Calculated properties

MnFe3Pt (I4mm) was studied in TASK, where its electronic density of states near the Fermi level (within about 0.2 eV) equals 0.446 states/eV per atom, its spin polarization near E_F equals -46.03 % and its maximum site-projected spin moment equals 3.700 μB. Within DFT-r2SCAN, tetragonal Nb2Ta5 (I4/mmm, tetragonal) (-1.5% biaxial strain in the (001) plane) (remark: doubtful: the k-mesh, or the interpolation on it, may be too coarse) is found to have an electronic density of states near the Fermi level (within about 0.2 eV) of 1.315 states/eV per atom. Within vdW-DF-C09, tetragonal Zr2Si (I4/mcm, tetragonal) (+2.4% uniaxial strain along [110], other dimensions held) is found to have an electronic density of states near the Fermi level (within about 0.2 eV) of 0.525 states/eV per atom. trigonal Ni2Ir7 (P-31m, trigonal) was studied in DFT-PBEsol, where its electronic density of states near the Fermi level (within about 0.2 eV) equals 1.242 states/eV per atom. hexagonal SiS2 (P6_3/mmc, hexagonal) was studied in rev-vdW-DF2, where its electronic density of states near the Fermi level (within about 0.2 eV) equals 0.149 states/eV per atom and its total-energy difference E − E_I4/mcm equals 484.7 meV atom⁻¹. Within vdW-DF-C09, trigonal Ga2Ni2LaMg (P-3m1, trigonal) is found to have an electronic density of states near the Fermi level (within about 0.2 eV) of 0.614 states/eV per atom. Within DFT (LDA), trigonal Zr2C (P-3m1, trigonal) is found to have an electronic density of states near the Fermi level (within about 0.2 eV) of 0.738 states/eV per atom and an average Fermi velocity of 2.814 10⁵ m/s. rhombohedral SnU (R-3m, rhombohedral) was studied in optB86b-vdW, where its electronic density of states near the Fermi level (within about 0.2 eV) equals 2.218 states/eV per atom, its average Fermi velocity equals 2.227 10⁵ m/s, its spin polarization near E_F equals 62.65 %, its maximum site-projected spin moment equals 1.933 μB and its total-energy difference E − E_P4/mmm equals -16.14 meV atom⁻¹. Ti6NiAl (Pm-3) (+0.5% biaxial strain in the (001) plane) was studied in DFT-r2SCAN, where its electronic density of states near the Fermi level (within about 0.2 eV) equals 1.260 states/eV per atom, its energy relative to the unstrained structure equals 0.487 meV atom⁻¹ and its mean in-plane normal stress in the tension-positive convention equals 1.043 GPa. RuPt2Ni2Ga5 (P4mm) (on the lattice of RuPt2Ni2Al5) was studied in DFT-r2SCAN, where its electronic density of states near the Fermi level (within about 0.2 eV) equals 0.341 states/eV per atom. Within PBEsol+SOC, cubic CoFe7 (Fm-3m, cubic) is found to have an electronic density of states near the Fermi level (within about 0.2 eV) of 1.234 states/eV per atom, a maximum site-projected spin moment of 2.584 μB and a maximum absolute local orbital moment of 0.114 μB. orthorhombic Co3PtB2 (Fmm2, orthorhombic) was studied in DFT (LDA), where its electronic density of states near the Fermi level (within about 0.2 eV) equals 1.231 states/eV per atom, its spin polarization near E_F equals -53.90 % and its maximum site-projected spin moment equals 0.872 μB. Within DFT-r2SCAN, Au4TeSe5 (I4/m) (on the lattice of Ag4TeSe5) is found to have an electronic density of states near the Fermi level (within about 0.2 eV) of 0.442 states/eV per atom. Ta3Nb2CN4 (P3m1) was studied in DFT-r2SCAN, where its electronic density of states near the Fermi level (within about 0.2 eV) equals 0.288 states/eV per atom. cubic AlNiPdHf (F-43m, cubic) was studied in DFT-r2SCAN, where its electronic density of states near the Fermi level (within about 0.2 eV) equals 0.616 states/eV per atom and its average Fermi velocity equals 4.384 10⁵ m/s. Within DFT-r2SCAN, tetragonal NiCoY2 (P4/mmm, tetragonal) is found to have an electronic density of states near the Fermi level (within about 0.2 eV) of 0.498 states/eV per atom, an average Fermi velocity of 5.382 10⁵ m/s, a spin polarization near E_F of 28.94 %, a Hill shear modulus of 47.11 GPa, a Hill-averaged Young's modulus of 118.7 GPa and an elastic constant C11 of 166.2 GPa. tetragonal Co3Cr (I4/mmm, tetragonal) (+1% biaxial strain in the (001) plane, other dimensions held) was studied in DFT-PBEsol (remark: doubtful), where its electronic density of states near the Fermi level (within about 0.2 eV) equals 1.242 states/eV per atom, its average Fermi velocity equals 2.488 10⁵ m/s, its spin polarization near E_F equals -31.66 %, its maximum site-projected spin moment equals 1.037 μB, its energy relative to the unstrained structure equals 3.225 meV atom⁻¹ and its mean in-plane normal stress in the tension-positive convention equals 4.965 GPa. orthorhombic CoPtFe5Mn (Amm2, orthorhombic) (at 7.5 GPa) was studied in DFT-r2SCAN, where its electronic density of states near the Fermi level (within about 0.2 eV) equals 0.399 states/eV per atom, its spin polarization near E_F equals -15.79 % and its maximum site-projected spin moment equals 3.151 μB. Within DFT (LDA), orthorhombic ordered Sn0.5Ge0.5Pb3 (Pmm2, orthorhombic) (at 1.5 GPa) is found to have an electronic density of states near the Fermi level (within about 0.2 eV) of 0.259 states/eV per atom. cubic Rh2Nb (Fd-3m, cubic) (on the lattice of NbCo2) was studied in DFT-HSE06, where its electronic density of states near the Fermi level (within about 0.2 eV) equals 0.802 states/eV per atom, its Hill shear modulus equals 210.2 GPa, its Hill-averaged Young's modulus equals 568.5 GPa, its elastic constant C11 equals 849.2 GPa, its elastic constant C12 equals 536.9 GPa and its elastic constant C44 equals 256.5 GPa. CrB-type WB was studied in r²SCAN+SOC, where its electronic density of states near the Fermi level (within about 0.2 eV) equals 0.384 states/eV per atom and its average Fermi velocity equals 6.545 10⁵ m/s. trigonal PtCo (P-3m1, trigonal) (+1% biaxial strain in the (0001) plane, other dimensions held) was studied in MS0, where its electronic density of states near the Fermi level (within about 0.2 eV) equals 0.605 states/eV per atom, its average Fermi velocity equals 5.506 10⁵ m/s, its spin polarization near E_F equals -38.90 % and its maximum site-projected spin moment equals 2.100 μB. When unstrained PtCo (P4/mmm) is measured, the ordered moment is 1.7 μB (powder, for Co, neutron diffraction). Within rSCAN, trigonal SnNiAuAg (P3m1, trigonal) (at 5 GPa) is found to have an electronic density of states near the Fermi level (within about 0.2 eV) of 0.351 states/eV per atom. monoclinic CuCoWTi (Pm, monoclinic) was studied in DFT-PBEsol, where its electronic density of states near the Fermi level (within about 0.2 eV) equals 0.771 states/eV per atom, its spin polarization near E_F equals -0.86 % and its maximum site-projected spin moment equals 0.132 μB.